Simulation summary

When Co2TiSn (Fm-3m) is measured, the saturation moment per atom is 0.4925 μB (L2_1 Heusler, 5 K, SQUID magnetometry). With DFT (r2SCAN), we obtain for Heusler Co2TiSn a magnetic moment of 0.50 μB/atom.